* Na2S2O5 (space group P21/m, #11): r²SCAN mean electronic relative permittivity 2.532, long-wavelength refractive index (mean over directions) 1.591
* Cs2SnHgCl6 (space group R-3): GGA-PBEsol mean electronic relative permittivity 6.277, long-wavelength refractive index (mean over directions) 2.505
* Ca3LaY3O9 (space group R3, #146): r2SCAN+D3(BJ)-ATM mean electronic relative permittivity 3.681, long-wavelength refractive index (mean over directions) 1.919, birefringence (extraordinary less ordinary index) -0.025
* Na2CuAg3Cl6 (space group C2, #5): GGA-PBEsol (remark: doubtful) mean electronic relative permittivity 3.569, long-wavelength refractive index (mean over directions) 1.889
* YAgSeS (space group P3m1, #156), (3+3) SL: r²SCAN mean electronic relative permittivity 6.622, long-wavelength refractive index (mean over directions) 2.573, birefringence (extraordinary less ordinary index) -0.012
* Cs2Rb2Br3I (space group Cmmm): r²SCAN mean electronic relative permittivity 2.483, long-wavelength refractive index (mean over directions) 1.576
* MgCu2SiS2Te2 (space group C2, #5): GGA-PBEsol (remark: doubtful) mean electronic relative permittivity 9.108, long-wavelength refractive index (mean over directions) 3.018
* Rb2AsPS4 (space group P1, #1): GGA-PBEsol mean electronic relative permittivity 4.426, long-wavelength refractive index (mean over directions) 2.104
* Cs2TiBr5I (space group I4mm): GGA-PBEsol (remark: doubtful) mean electronic relative permittivity 4.469, long-wavelength refractive index (mean over directions) 2.114
* CaPb2SnTe4 (space group P4/mmm, #123), under biaxial strain of -1.2% in the (001) plane: GGA-PBEsol (remark: doubtful) mean electronic relative permittivity 27.05, long-wavelength refractive index (mean over directions) 5.201
* Mg2Sc3AlO8 (space group R-3m, #166): GGA-PBEsol mean electronic relative permittivity 3.837, mean lattice thermal conductivity at 300 K 18.77 W/(m K), lattice thermal conductivity across the c axis at 300 K 19.23 W/(m K), lattice thermal conductivity along the c axis at 300 K 17.85 W/(m K), mean lattice thermal conductivity at 300 K with a single isotope of each element 18.87 W/(m K), long-wavelength refractive index (mean over directions) 1.959
* CaZn3SeTe3 (space group R3m, #160), under 6 GPa: r²SCAN mean electronic relative permittivity 6.582, long-wavelength refractive index (mean over directions) 2.566, birefringence (extraordinary less ordinary index) -0.130
* CsRbLiAlH6 (space group P3m1): r²SCAN mean electronic relative permittivity 3.044, long-wavelength refractive index (mean over directions) 1.745, birefringence (extraordinary less ordinary index) 0.011
* Ba2SrH3O3Br3 (space group R3, #146): r2SCAN+D4 mean electronic relative permittivity 3.050, long-wavelength refractive index (mean over directions) 1.746, birefringence (extraordinary less ordinary index) -0.046
* In2SnTe5 (space group P1, #1): GGA-PBEsol (remark: doubtful) mean electronic relative permittivity 16.34, long-wavelength refractive index (mean over directions) 4.043
* Cd4S3Se (space group Cm): r2SCAN+D3(BJ) mean electronic relative permittivity 5.647, long-wavelength refractive index (mean over directions) 2.376; vs experiment: CdSe0.25S0.75 (alloy, P63mc): refractive index 2.32 (film, transmission)
* BaSr3Mg2Sb4 (space group Cm, #8): GGA-PBEsol (remark: doubtful) mean electronic relative permittivity 10.11, long-wavelength refractive index (mean over directions) 3.180
* CsLiI2 (space group Immm, #71): r²SCAN mean electronic relative permittivity 2.930, long-wavelength refractive index (mean over directions) 1.712
* Ga3AlP2As2 (space group P3m1, #156), uniaxial [1-100] strain of +2.4%, laterally clamped: r2SCAN+D3(BJ)-ATM (remark: doubtful) mean electronic relative permittivity 9.650, long-wavelength refractive index (mean over directions) 3.106
* Lu2O2Te (space group P-3m1, #164): r2SCAN+D3(BJ) (remark: doubtful) mean electronic relative permittivity 6.174, long-wavelength refractive index (mean over directions) 2.485
* SrCaO2 (space group P-4m2): r2SCAN+D4 mean electronic relative permittivity 3.140, long-wavelength refractive index (mean over directions) 1.772, birefringence (extraordinary less ordinary index) 0.004
* Zn3HgS3Se (space group Amm2): GGA-PBEsol (remark: doubtful) mean electronic relative permittivity 7.434, long-wavelength refractive index (mean over directions) 2.727
* HfTi3Rh4As4 (space group P-43m, #215): GGA-PBEsol (remark: doubtful) mean electronic relative permittivity 18.25, long-wavelength refractive index (mean over directions) 4.272
* SrPb3Te4 (space group Cmmm): GGA-PBEsol (remark: doubtful) mean electronic relative permittivity 17.97, long-wavelength refractive index (mean over directions) 4.239